1. LaGaSe2 in Pm, No. 6: DD-r2SCANH with spin-orbit coupling DD-r²SCANH direct–fundamental gap difference E_g,dir − E_g 0.73 eV
2. GeSi2Se6 in C2/c: r2SCAN+rVV10 density 4.28 g/cc, energy above the lowest-energy combination of other phases 54 meV atom⁻¹, cohesive energy (E_coh) 3.70 eV atom⁻¹
3. Ba6BiP3 in P21/m, (10-3) surface: r2SCAN surface energy 0.46 J m-2
4. SrScNi in Cmcm, No. 63: r2SCAN density 3.92 g/cc, energy above the lowest-energy combination of other phases 148 meV atom⁻¹, cohesive energy (E_coh) 3.65 eV atom⁻¹, density of states at the Fermi level 1.00 per eV per atom
5. Li2MnSiO4 in Pmn21: r2SCAN+U rigidity modulus 47 GPa, modulus of elasticity in tension 120 GPa
6. stannite CZGeSe (110) surface, slab: large: RPBE energy of sulfur adsorption with the revised Perdew–Burke–Ernzerhof (RPBE) functional 0.48 eV
7. Nb3W5 in R3m: r2SCAN incompressibility 264 GPa
8. Ti4SnN2 (130) surface in Cmcm, No. 63: the study of adsorption in HSE06+D4 (starting from r2SCAN's structures) chlorine adsorption energy E_ads at the HSE06-D4 level -2.78 eV
9. Ni4Be3Al in P4/mmm, No. 123: r2SCAN+rVV10 volume 9.5 Å³ per atom
10. YRh2Ge2 in I4/mmm, (001) surface: PBEsol work function Φ 2.95 eV
11. c-boron monophosphide: r2SCAN ΔH_f -0.48 eV atom⁻¹ [measured: formation enthalpy -0.5984 eV/atom (298 K, fluorine combustion calorimetry)]
12. TiP-type ZrAs in P63/mmc, (10-10) surface: r2SCAN r²SCAN ΔE_ads(H) -0.87 eV